r2SCAN+U+rVV10 gives Fe2O3 [Pna21] a calculated min. direct gap of 2.25 eV. In the lab, Fe2O3 (Pna21) shows a band gap of 2.1 eV (film, Tauc plot).
hybrid DFT (HSE06) predicts that TlCl2 [I41/a] has a calculated min. direct gap of 3.27 eV.
hybrid DFT (HSE06) gives KNaLaTaO₅ [No. 129] a calculated min. direct gap of 5.21 eV.
hybrid DFT (HSE06) gives LaCl₂F [No. 194] a calculated min. direct gap of 5.88 eV.
hybrid DFT (HSE06) predicts that MnThTe3 [Cmcm] has a calculated min. direct gap of 1.04 eV.
DFT (r2SCAN) gives Rb₃Au₃Sb₂ [No. 166] a calculated min. direct gap of 1.47 eV.
DFT (r2SCAN) predicts that CaAl₂SiO₆ [No. 9] has a calculated min. direct gap of 5.71 eV.
hybrid DFT (HSE06) gives Rb3LaF6 [P42/mcm] a calculated min. direct gap of 7.02 eV.
hybrid DFT (HSE06) gives Na₅MgSnSb [No. 187] a calculated min. direct gap of 0.58 eV.
r2SCAN+rVV10 predicts that YCrN₂ [No. 166] has a calculated min. direct gap of 1.69 eV.
hybrid DFT (HSE06) gives YBiCl₆ [No. 147] a calculated min. direct gap of 4.80 eV.
hybrid DFT (HSE06) predicts that Rb₂HgF₄ [No. 123] has a calculated min. direct gap of 4.38 eV, a ρ of 5.64 g/cm³ and a decomposition energy (negative if stable) of 42 meV/atom.
PBE0 gives potassium difluorophosphate [No. 62] a calculated min. direct gap of 8.02 eV, a ρ of 2.35 g/cm³ and a decomposition energy (negative if stable) of 6 meV/atom.
r2SCAN+U predicts that NiFeF6 [P-1] has a calculated min. direct gap of 1.20 eV.
r2SCANh gives Ba₂YBiO₆ [No. 148] a calculated min. direct gap of 3.75 eV, a ρ of 7.06 g/cm³ and a decomposition energy (negative if stable) of -96 meV/atom.
r2SCAN+rVV10 predicts that Cs₂TcI₆ [No. 225] has a calculated min. direct gap of 1.10 eV.
hybrid DFT (HSE06) gives LaLuO3 [Pnma] a calculated min. direct gap of 6.36 eV and a ρ of 8.19 g/cm³. Experimentally, LaLuO3 (Pnma) has an optical gap of 5.6 eV (perovskite).
DFT (r2SCAN) gives Pb2YAgSe4 [C2/m] a calculated min. direct gap of 1.57 eV.
r2SCAN+U gives AlWO₄ [No. 12] a calculated min. direct gap of 2.11 eV.
hybrid DFT (HSE06) predicts that CuHgPS₄ [No. 82] has a calculated min. direct gap of 2.63 eV.
DFT-PBE predicts that AgBaYTe₃ [No. 63] has a calculated min. direct gap of 1.06 eV.
hybrid DFT (HSE06) predicts that AlRh(BO₃)₂ [No. 148] has a calculated min. direct gap of 4.28 eV.
hybrid DFT (HSE06) predicts that HgP₂N₄ [No. 40] has a calculated min. direct gap of 3.49 eV.
DFT (r2SCAN) predicts that K2LiFe3Se4 [C2/m] has a calculated min. direct gap of 0.26 eV.
hybrid DFT (HSE06) predicts that rubidium cyanate [No. 46] has a calculated min. direct gap of 6.24 eV.
DFT (r2SCAN) predicts that Cu₂ScO₄ [No. 88] has a calculated min. direct gap of 0.29 eV.
hybrid DFT (HSE06) gives LiAuIn₂Te₄ [No. 82] a calculated min. direct gap of 1.18 eV.
hybrid DFT (HSE06) predicts that Hg3Te2I2 [Imma] has a calculated min. direct gap of 2.25 eV. Measurements on Hg3Te2I2 (monoclinic, C2/c) find a band gap of 2.1 eV.
HSE06+D3 gives ordered Hg₀.₈Cd₀.₂O [No. 5] a calculated min. direct gap of 2.33 eV, a ρ of 10.50 g/cm³ and a decomposition energy (negative if stable) of 20 meV/atom.
hybrid DFT (HSE06) gives BeTeO₄ [No. 82] a calculated min. direct gap of 5.18 eV and a ρ of 3.61 g/cm³.
DFT-PBEsol predicts that CeThN₃ [No. 14] has a calculated min. direct gap of 0.21 eV.
hybrid DFT (HSE06) predicts that triniobium octabromide [No. 156] has a calculated min. direct gap of 1.26 eV. When Nb3Br8 (layer-dimerized low-temperature phase, R-3m) is measured, the optical gap is 0.37 eV (single crystal, FTIR transmission spectroscopy).